Computed values

We ran optB88-vdW on scheelite CaWO4 (+2% [001] uniaxial strain) and found that its volume per atom is 13.4 Å^3/atom. In the lab, unstrained CaWO4 (I41/a) shows a volume of 13.04 Å³/atom (298 K, diffraction).

When tetragonal Sc2RuGa (P4/mmm) (under an applied pressure of 1.5 GPa) is calculated with MS-B86bl, the volume per atom is 17.6 Å^3/atom.

When Rb2Pt3Te4 (Fmmm) is calculated with PET-MAD-S 1.6 (machine-learned potential), the volume per atom is 32.2 Å^3/atom.

When SrCa3Cu2 (P4mm) is calculated with DFT (PBEsol), the volume per atom is 28.6 Å^3/atom.

We ran r2SCAN-L on orthorhombic RuGa2 (Fddd) and found that its volume per atom is 14.2 Å^3/atom.

When cubic Ca6ZrSe8 (Fm-3m) (under biaxial strain of -2.25% in the (001) plane) is calculated with DFT (PBEsol), the volume per atom is 25.3 Å^3/atom.

We ran r2SCAN+rVV10+SOC on BaCa3Pb8 (R32) and found that its volume per atom is 36.3 Å^3/atom.

We ran PET-OMat-S+D3(BJ) (machine-learned potential) on monoclinic N2SeS2O2 (C2/c) (under an applied pressure of 0.5 GPa) and found that its volume per atom is 16.2 Å^3/atom.

We ran DFT (r2SCAN) on RhIn2 (Cmc21) (-1.5% uniaxial strain along [001]) and found that its volume per atom is 22.1 Å^3/atom.

When rhombohedral RbCl3 (R-3m) is calculated with hybrid DFT (HSE06), the volume per atom is 44.5 Å^3/atom.

We ran rev-vdW-DF2 on Mg5Sc3 (I4/mmm) and found that its volume per atom is 22.5 Å^3/atom.

When cubic Cs2SrMgBr6 (Fm-3m) is calculated with CAM-B3LYP, the volume per atom is 36.9 Å^3/atom.

We ran mBEEF on tetragonal WAg2Cu (P4/mmm) and found that its volume per atom is 15.0 Å^3/atom.

When monoclinic NiPtTe10 (C2/m) is calculated with hybrid DFT (HSE06), the volume per atom is 29.0 Å^3/atom.

When rhombohedral ordered InP0.25As0.25Sb0.5 (R3m) is calculated with GAM, the volume per atom is 33.4 Å^3/atom.

When orthorhombic MoRu2 (Cmcm) is calculated with DFT (PBEsol), the volume per atom is 14.0 Å^3/atom.

When trigonal PdPt3S8 (P-3m1) is calculated with rVV10, the volume per atom is 19.0 Å^3/atom.

When beta-SnTe is calculated with vdW-DF3-opt1, the volume per atom is 31.6 Å^3/atom. Experimentally, it has a volume of 31.55 Å³/atom (diffraction).

When KNaCs2Se2 (P4mm) is calculated with DFT (r2SCAN), the volume per atom is 40.5 Å^3/atom.

When tetragonal TaTiGe (I4/mmm) is calculated with MS-PBEl, the volume per atom is 16.2 Å^3/atom.

We ran DFT (r2SCAN) on rhombohedral ScSbNi2O6 (R3) (under biaxial strain of -1% in the (11-20) plane) (remark: not the ground state) and found that its volume per atom is 10.7 Å^3/atom.

When cubic Ca2PdAu (Fm-3m) (under biaxial strain of +0.5% in the (110) plane) is calculated with DFT (PBEsol), the volume per atom is 22.0 Å^3/atom.

We ran DFT (PBEsol) on trigonal ordered Hf1.5Zr0.5BS (P3m1) and found that its volume per atom is 15.6 Å^3/atom.

We ran hybrid DFT (HSE06) on tetragonal Sc2Zr2FeRuCo2 (I4mm) and found that its volume per atom is 15.8 Å^3/atom.

When monoclinic ordered BiSeI0.25Br0.75 (Cm) is calculated with rVV10, the volume per atom is 33.4 Å^3/atom.

When tetragonal ordered Sn0.125Ge0.875 (I-42m) is calculated with r2SCAN+rVV10+SOC, the volume per atom is 24.0 Å^3/atom.

When monoclinic ordered CaSn0.5Ge0.5Se2 (P2/m) (under biaxial strain of -1.5% in the (001) plane) is calculated with DFT (LDA), the volume per atom is 24.0 Å^3/atom.

When rhombohedral V2S3 (R-3c) (under an applied pressure of 4 GPa) is calculated with HISS, the volume per atom is 14.5 Å^3/atom.

When cubic NaRa2O6Br (Fm-3m) (under biaxial strain of -1.5% in the (001) plane) is calculated with hybrid DFT (HSE06), the volume per atom is 14.3 Å^3/atom.

When orthorhombic TiNiAl4 (Amm2) is calculated with DFT (LDA), the volume per atom is 14.0 Å^3/atom.

We ran PET-MAD-S 1.6 (machine-learned potential) on rhombohedral CsNbBr6 (R-3m) and found that its volume per atom is 37.8 Å^3/atom.

When cubic BaAu4Sb (F-43m) is calculated with optB88-vdW, the volume per atom is 23.5 Å^3/atom.